Calculated properties

r²SCAN+SOC predicts that tetragonal ZrCu₄ZnAl₂ [P4/mmm, tetragonal] has a density of states N(E) averaged over approximately E_F ± 0.2 eV of 0.313 states/eV per atom.
GGA-PBEsol gives orthorhombic Ca₂Pt₅AuAl₄ [Cmmm, orthorhombic] (+1.5% uniaxial strain along [001]) (remark: without LO-TO splitting) a highest-frequency Γ mode without LO–TO splitting of 408 cm⁻¹.
r²SCAN+D4 predicts that monoclinic In₂C₃N₆ [C2/m, monoclinic] (-3% uniaxial strain along [100]) has an E_strained − E_unstrained of 2.486 meV/atom and a longitudinal stress in uniaxial tension (+) or compression (−) of -2.311 GPa.
GGA-PBEsol predicts that monoclinic lithium metaborate [Cc, monoclinic] has a lowest zone-center optical phonon frequency (negative if imaginary) of 75.95 cm⁻¹, a mean electronic dielectric constant ε_∞ of 2.576 and a directionally averaged long-wavelength refractive index of 1.605.
MS-PBEl gives orthorhombic WInO₄ [Cmmm, orthorhombic] a ΔH_f of -1.64 eV atom⁻¹.
LDA gives tetragonal MgAg₂SiS₄ [P4̄2m, tetragonal] a cell volume per atom of 20.3 A^3/atom.
TPSSh gives monoclinic HfRuI₂Br₄ [C2/m, monoclinic] (remark: doubtful) a calculated energy band gap of 2.28 eV.
r²SCAN predicts that ZrMo5C6 [P4/mmm] has a calculated energy band gap of 0.00 eV.
evGW0@r²SCAN predicts that Ba4Se2BrCl3 [Cm] (on the lattice of Sr4Se2BrCl3) has a calculated minimum direct band gap of 4.708 eV.
GGA-PBEsol gives cubic Nb₂CrMn [Fm3̄m, cubic] (-2% uniaxial strain along [001]) a lowest zone-center optical phonon frequency (negative if imaginary) of 234.1 cm⁻¹.
MN12-SX predicts that MgCd3 [Pm-3m] (on the lattice of MgIn3) has a density of states N(E) averaged over approximately E_F ± 0.2 eV of 0.373 states/eV per atom and an avg. Fermi velocity v_F of 13.24 10⁵ m/s.
PBEsol+DMFT gives hexagonal RhSn [P6₃/mmc, hexagonal] a largest persistent d-electron local moment in the paramagnet of 0.000 μ_B, a largest instantaneous d-shell moment m_inst of 1.128 μ_B and a mass enhancement m*/m of 1.064.
GGA-PBEsol predicts that tetragonal Ti₂Mo₂GeSi [P4mm, tetragonal] (on the lattice of Ti2V2GeSi) has a ρλ figure of merit for c-axis transport of 18.79 10⁻¹⁶ Ω m².
HSE03 predicts that tetragonal Y₄Ti₄Pb₃Ge [I4mm, tetragonal] (remark: doubtful) has a cell volume per atom of 23.8 A^3/atom.
MACE-MPA-0 (machine-learned potential) gives monoclinic ScInAl₂N₄ [C2/m, monoclinic] (+1% biaxial strain in the (001) plane) an E_strained − E_unstrained of 2.430 meV/atom and an average in-plane stress (σ_xx + σ_yy)/2 (tensile > 0) of 3.698 GPa.
SevenNet-l3i5 (machine-learned potential) gives rhombohedral MgZnSeTe [R3m, rhombohedral] a cell volume per atom of 28.5 A^3/atom.
PET-OMat-S (machine-learned potential) gives monoclinic TaSi₄C₅ [Cm, monoclinic] (remark: without LO-TO splitting) a highest-frequency Γ mode without LO–TO splitting of 978 cm⁻¹.
LDA predicts that rhombohedral Ti₂PtNiGe₂ [R3m, rhombohedral] has a ΔH_f of -0.82 eV atom⁻¹.
HSE predicts that monoclinic Mn₂HfGeN₄ [Cm, monoclinic] (remark: not the ground state) has a ΔH_f of -0.36 eV atom⁻¹.
sX-LDA predicts that monoclinic ZnCdSe₂ [Cm, monoclinic] has a calculated energy band gap of 1.75 eV. In the lab, ZnCdSe2 (alloy, F-43m) shows a band gap of 2.1 eV (experimental value quoted from Adachi's 2009 compilation).
DD-RSH-CAM predicts that Rb2Li2GeO4 [C2/m] (on the lattice of Rb2Li2PbO4) has a calculated minimum direct band gap of 5.193 eV.
optB88-vdW predicts that trigonal SrRuTeO₆ [P312, trigonal] (at 10 GPa) has a cell volume per atom of 13.1 A^3/atom.
r²SCAN predicts that orthorhombic barium indium oxide [Ima2, orthorhombic] (+2.4% uniaxial strain along [100], other dimensions held) (remark: without LO-TO splitting) has a highest-frequency Γ mode without LO–TO splitting of 634 cm⁻¹.
HSE06+BSE gives hexagonal rubidium bromide [P6₃/mmc, hexagonal] a ground-state direct-exciton binding energy of 0.791 eV, a lowest bright exciton energy of 4.319 eV and a refractive index n at 589 nm with electron-hole interaction of 1.774. When RbBr (Fm-3m) is measured, the refractive index is 1.6 (at 351 nm).